hybrid DFT (HSE06) gives the (101) surface of Hg2SiTe4 (I-42m) (5.6 Å film) an electron affinity of 3.55 eV.

hybrid DFT (HSE06) gives a slab cut parallel to the (010) plane of MgCdHgS3 (thickness ≈ 8 Å, indexed as {100} in the underlying tetragonal cell) an electron affinity of 3.98 eV.

sX-LDA gives an ultrathin sheet of MnPt2Se6 (remark: doubtful: the k-mesh, or the interpolation on it, may be too coarse) a calculated width of the largest electronic gap close to EF of 0.406 eV.

DFT-PBEsol gives a Ba-on-Ca substitution in calcium orthostannate (Ca2SnO4) (Pbam) (substituted fraction x = 1/8) an energy of substitution of 1.51 eV.

hybrid DFT (HSE06) gives a Ti3GeC(110) slab (Cmcm) (slab thickness = 12.1 Å) a calculated energy band gap of 0.00 eV.

DFT-PBEsol gives Fe6BSiGe (P-6) a formation enthalpy of -0.32 eV per atom.

As measured, undoped BeTe (zincblende, F-43m) has a band gap of 2.7 eV. r2SCAN+D3(BJ)-ATM gives a Sn-on-Te substitution in beryllium telluride (BeTe) (F-43m) (substituted fraction x = 1/27) a calculated width of the largest electronic gap close to EF of 1.250 eV and a calculated energy of the lowest unoccupied state relative to the highest occupied state of 0.000 eV.

r2SCAN+rVV10 predicts that Pb3SnSe3Te (P4mm) has a lattice parameter a of 4.371 Å and a c-axis length of 12.51 Å.

DFT (LDA) gives the (110) surface of ScHf4Rh5 (P4/mmm) (6.9 Å film) an electronic DOS in a window of about ±0.2 eV centered on the Fermi energy of 0.658 states/eV per atom.

DFT (r2SCAN) gives Se substituting for S (site 1 of 2) in Cu2Al2S3Te (C2) (1 in 12) a lattice parameter a of 12.12 Å, a b of 5.497 Å, a c-axis length of 5.508 Å, a mean distance between the dopant and its 4 nearest neighbours of 2.414 Å and a relative change in volume per atom of 1.065 %.

rev-vdW-DF2 predicts that YPdZnGe2 (I-4m2) has an electronic DOS in a window of about ±0.4 eV centered on the Fermi energy of 0.228 states/eV per atom.

DFT (r2SCAN) predicts that CdSiPAs (I212121) has a V/N of 22.5 Å³ per atom.